Task: estimate the PBE+D3(BJ) result for ScSe [P6₃mc, No. 186].
Answer: average volume per atom 26.0 Å³ per atom
Experiment gives ScSe (Fm-3m) a volume of 20.09 Å³/atom (diffraction).

Q: What does MEAM (force field) give for MnFe2Co [Immm]?
A: The average volume per atom is 11.6 Å³ per atom.

Task: estimate the DFT (LDA) result for CeB6 [Pm-3m].
Answer: average volume per atom 9.5 Å³ per atom
In the lab, CeB6 (Pm-3m) shows a volume of 10.14 Å³/atom (298 K, diffraction).

Q: What does DFT-PBEsol give for Cs₂SnI₆ [Fm-3m, No. 225] (+1% uniaxial deformation along [001])?
A: The average volume per atom is 42.9 Å³ per atom.
In the lab, unstrained Cs2SnI6 (Fm-3m) shows a volume of 43.67 Å³/atom (293 K, diffraction).

Task: estimate the PET-MAD-S 1.6+D3(BJ) (machine-learned potential) result for InGaS₃ [Cm, No. 8].
Answer: average volume per atom 21.1 Å³ per atom

Task: estimate the MACE-MPA-0 (machine-learned potential) result for ScIn₂N₃ [Cmc2₁, No. 36] (+1% uniaxial deformation along [001]).
Answer: average volume per atom 15.7 Å³ per atom

Task: estimate the DFT-PBEsol result for orthorhombic Ba₂SiO₄.
Answer: average volume per atom 15.6 Å³ per atom
When it is measured, the volume is 15.84 Å³/atom (diffraction).

Task: estimate the DFT-PBE result for TaWN₂ [Pmm2, No. 25] ((100) in-plane biaxial strain of -3%).
Answer: average volume per atom 10.1 Å³ per atom

Task: estimate the vdW-DF2 result for Mg₃S₂Se [P3m1, No. 156] (4 GPa).
Answer: average volume per atom 23.7 Å³ per atom

Task: estimate the r²SCAN+rVV10 result for Sn₂PbSi [R3m, No. 160].
Answer: average volume per atom 32.5 Å³ per atom

Q: What does DFT-PBEsol give for Pb4MgS4Se [Cm]?
A: The average volume per atom is 24.6 Å³ per atom.

Q: What does MACE-MPA-0 (machine-learned potential) give for Cu2PbO2 [C2/c]?
A: The average volume per atom is 15.7 Å³ per atom.
Experimentally, it has a volume of 15.08 Å³/atom (diffraction).